With r2SCAN+rVV10, we obtain for Cs2CaSe2O6 in R-3m a density of 4.50 g/cm³, an energy above competing phases of -23 meV/atom and a cohesive energy of 4.26 eV/atom.
With DFT-HSE06, we obtain for Ca2TlSbTe4 in Cmmm a calculated band gap of 0.73 eV.
Calculations on Zr3Te4 in Pm with r2SCAN+D4 yield an energy of formation of -1.03 eV per atom.
With DFT-r2SCAN, we obtain for BeHfSi in P6_3/mmc an energy of formation of -0.68 eV per atom.
Calculations on BiSnZn2Ba in P4/nmm with r2SCAN+rVV10 yield a density of 7.45 g/cm³, an energy above competing phases of 25 meV/atom, a cohesive energy of 2.80 eV/atom and a states at Fermi level of 0.25 per eV per atom.
With r2SCAN+rVV10, we obtain for ZrOSCl6 in P-1 a net moment of 0.00 μB per atom.
With DFT-r2SCAN, we obtain for Ag2RbPO4 in I-42m a density of 5.50 g/cm³, an energy above competing phases of -7 meV/atom and a cohesive energy of 4.27 eV/atom.
With DFT-HSE06, we obtain for KB2F7 in C2 a calculated band gap of 10.86 eV.
Calculations on Hg2MgLi in Fm-3m with DFT-r2SCAN yield a density of 9.27 g/cm³, an energy above competing phases of -2 meV/atom, a cohesive energy of 1.37 eV/atom and a states at Fermi level of 0.29 per eV per atom.
Calculations on C14 Laves phase Au2K with anisotropic Eliashberg theory in PBEsol yield a superconducting temperature by anisotropic Eliashberg theory of 0.0 K.
With AMSET (r2SCAN's bands fitted to HSE06's, with spin-orbit coupling), we obtain for Pt2PdS6 in P2_1/c (temperature: 300, bands: hse06, carriers: holes, doping: 19) a Seebeck coefficient with 10¹⁹ holes per cm³ at 300 K by AMSET of 486 μV/K.
With DFT-r2SCAN, we obtain for Hf4Cs8SbF21 in P3m1 a density of 5.04 g/cm³, an energy above competing phases of 43 meV/atom and a cohesive energy of 4.97 eV/atom.
Calculations on ZnSrH in Cmcm with r2SCAN+rVV10 yield a volume of 21.4 Å³ per atom.
With r2SCAN, of the electrons alone, at long wavelengths, we obtain for Tl3SbS3 in R3m a birefringence of 0.230 and a refractive index of 3.021.
With r2SCAN+rVV10, we obtain for RuLaH4 in Ama2 a net moment of 0.00 μB per atom.
Calculations on ScRhSb in Pnma with r2SCAN, from the optical spectrum yield a plasma energy of the free electrons of 3.36 eV.
Calculations on ZnKAs in P-6m2 with DFT-r2SCAN yield a volume of 26.4 Å³ per atom. Experimentally, ZnKAs (P63/mmc) has a volume of 26.43 Å³/atom (diffraction).
Calculations on Be3SiAs2Se2 in P-4m2 with DFT-r2SCAN yield a volume of 18.1 Å³ per atom.
With r2SCAN+rVV10, we obtain for TlInI2 in Amm2 a volume of 37.5 Å³ per atom.
With optB86b-vdW, we obtain for NbS2Br2 in C2/m a calculated band gap of 1.31 eV.
Calculations on NaCoC2O6 in R-3 (compare: mixture) with DFT (LDA) yield a volume in LDA of 9.12 Å³ per atom and a formation energy in LDA of -1.674 eV per atom.
With r2SCAN+rVV10, we obtain for MgNaSb in Pnma an energy of formation of -0.65 eV per atom.
Calculations on ZrBaN2 in P4/nmm with DFT-r2SCAN (remark: without LO-TO splitting) yield a top optical phonon of 713 cm⁻¹.
With r2SCAN+rVV10, we obtain for potassium trichlorostannate (KSnCl3) in Pnma a calculated band gap of 3.39 eV.
With r2SCAN+rVV10, we obtain for CsSnVO4 in P-3m1 a volume of 22.1 Å³ per atom.
With vdW-DF3-opt2, we obtain for KCsO in C2/m an energy of formation of -1.15 eV per atom.
Calculations on BaZnO2 in Cmcm with DFT-r2SCAN yield a net moment of 0.00 μB per atom.
Calculations on AuCaAs in F-43m with r2SCAN+rVV10 yield a net moment of 0.00 μB per atom.
With r2SCAN+rVV10, we obtain for InTlNa2Te4 in I-42m a density of 5.86 g/cm³ and a cohesive energy of 2.78 eV/atom.
With DFT-r2SCAN, we obtain for HgRuCsAs in Pmmn a volume of 30.0 Å³ per atom.
With isotropic Eliashberg theory in r2SCAN, we obtain for PdHfAs in P-62m a superconducting temperature by isotropic Eliashberg theory in r2SCAN of 4.5 K.
With DFT-r2SCAN, we obtain for KSrPdH4 in I4mm a density of 3.81 g/cm³, a cohesive energy of 2.66 eV/atom and a states at Fermi level of 0.282 per eV per atom.